formula; symmetry; system; theory; remark; ω_max(Γ) [1/cm]; experimental value
LiVN₂; I-42d, No. 122; -; r²SCAN; without LO-TO splitting; 918; -
PtGaGe; F-43m, No. 216; -; LDA; without LO-TO splitting; 172; -
YNiHgSi₂; I-4m2, No. 119; -; PBEsol; without LO-TO splitting; 480; -
Zn₄S₂SeTe; R3m, No. 160; -; r²SCAN; without LO-TO splitting; 331; -
AuInTe4; C2/m; +3% biaxial strain in the (001) plane, other dimensions held; PBEsol; without LO-TO splitting; 167; -
CrN; P-62m, No. 189; -; SevenNet-0 (machine-learned potential); without LO-TO splitting; 588; CrN (Fm-3m): highest zone-centre phonon = 403 cm⁻¹ (film, 300 K, far-infrared ellipsometry)
CuSc₃N₂S₂; P-4m2, No. 115; -; MACE-MPA-0 (machine-learned potential); without LO-TO splitting; 504; -
B20 RhSi; -; -; PET-OMAD-S (machine-learned potential); without LO-TO splitting; 354; -
CsPSSe₂; Immm, No. 71; -1.6% strain applied along the [100] axis; PET-OMAD-S (machine-learned potential); without LO-TO splitting; 506; -
BaLaFeO₄; I4mm, No. 107; -; PBEsol; "doubtful; without LO-TO splitting"; 613; -
chalcopyrite CdGeP₂; I-42d, No. 122; -; HSE06; without LO-TO splitting; 393; -
Zn2GeSiSb3P; P1; -; PET-OMAD-S (machine-learned potential); without LO-TO splitting; 416; -
SrO₃; Aea2, No. 41; external pressure of 10 GPa; r²SCAN; without LO-TO splitting; 947; -
B2 TiRu; Pm-3m; +6.75% shear strain between [001] and [110]; PET-OMAD-S (machine-learned potential); without LO-TO splitting; 236; -
Ca4N2ClI; R-3m; -; LDA; without LO-TO splitting; 503; -
Cd₂C₃; C2/m, No. 12; -; HSE06; without LO-TO splitting; 1723; -
HfGe₂; Cmcm, No. 63; -2% strain applied along the [001] axis; MACE-MPA-0 (machine-learned potential); without LO-TO splitting; 227; -
fluorite-type AuIn₂; -; -; HSE06; without LO-TO splitting; 117; -
NiAs-type ScTe; -; under biaxial strain of +2% in the (11-20) plane; r²SCAN; without LO-TO splitting; 204; -
ScBiSbInO6; R3; at 2 GPa; r²SCAN; without LO-TO splitting; 690; -
NbMoN; P4/nmm, No. 129; -; PET-OMAD-S (machine-learned potential); without LO-TO splitting; 594; -
Ti₂InC; P6₃/mmc, No. 194; -2.25% strain applied along the [0001] axis; r²SCAN; without LO-TO splitting; 633; -
Be₂Zn₂S₃Se; Pm, No. 6; -; PET-OMat-S (machine-learned potential); without LO-TO splitting; 527; -
Ti2W; I4/mmm; +3% biaxial strain in the (001) plane; vdW-DF2; without LO-TO splitting; 268; -